DFT results

LaPdIn2 [Cmcm] by r2SCAN meta-GGA -> V/N 23.8 Å^3/atom; vs expt.: volume = 23.24 Å³/atom (diffraction)
VRu3Te6 [R-3] by DFT (PBEsol) -> V/N 21.7 Å^3/atom
W6Si3CN2 [P2] by r2SCAN meta-GGA -> V/N 12.9 Å^3/atom
Sr2Zr2Sb2OF2 [I4/mmm] by SevenNet-0 (machine-learned potential) -> V/N 21.2 Å^3/atom
Hf6In2N [P-3m1] by DFT (PBEsol) -> V/N 19.0 Å^3/atom
SrZnOTe [P63mc] by r2SCAN+D4 -> V/N 23.2 Å^3/atom
NiTi [Pnma] by r2SCAN+rVV10 -> V/N 13.2 Å^3/atom; vs expt.: NiTi (P21/m): volume = 13.64 Å³/atom (diffraction)
Sr4Cu3AgZn2 [Cm] by MACE-MPA-0 (machine-learned potential) -> V/N 25.9 Å^3/atom
ordered TlBr0.8I0.2 [I4/mmm] by PET-MAD-S 1.6 (machine-learned potential) -> V/N 38.5 Å^3/atom
AsP3 [Pm] by PET-MAD-S 1.6+D3(BJ) (machine-learned potential) -> V/N 20.9 Å^3/atom
WB4 (tungsten tetraboride) [P6_3/mmc] by r2SCAN meta-GGA -> V/N 8.3 Å^3/atom
Ba3GeO [I4/mcm] by SG4 -> V/N 29.7 Å^3/atom
MoWIr2Rh6Ni6 [I-42m] by MACE-MPA-0 (machine-learned potential) -> V/N 13.3 Å^3/atom
HfSn4S9Se [Cm] by rVV10 -> V/N 23.9 Å^3/atom
Ag5PdAl [P1] by DFT (PBEsol) -> V/N 16.0 Å^3/atom
CaSnO3 [Cmcm] by DFT (PBEsol) -> V/N 12.1 Å^3/atom; vs expt.: CaSnO3 (Pm-3m): volume = 10.97 Å³/atom (diffraction)
In4AlP3Sb2 [Imm2] by DFT (PBEsol) -> V/N 27.7 Å^3/atom
bcc hafnium by PET-OMat-S (machine-learned potential) -> V/N 22.2 Å^3/atom; vs expt.: Hf (P63/mmc): volume = 22.35 Å³/atom (diffraction)
FePt3Ga [C2/c] by SevenNet-0 (machine-learned potential) -> V/N 14.8 Å^3/atom
MnFeAl2 [Fm-3m] by MACE-MPA-0 (machine-learned potential) -> V/N 12.3 Å^3/atom
ZrTa3W8 [P3m1] by r2SCAN meta-GGA -> V/N 17.6 Å^3/atom
NiPdIr4Si4 [C2/m] by BEEF-vdW -> V/N 14.3 Å^3/atom
Li2PtAl [F-43m] by r2SCAN meta-GGA -> V/N 13.6 Å^3/atom; vs expt.: volume = 13.47 Å³/atom (diffraction)
Rh2CoCu2Al5 [Amm2] by r2SCAN meta-GGA (remark: doubtful) -> V/N 12.8 Å^3/atom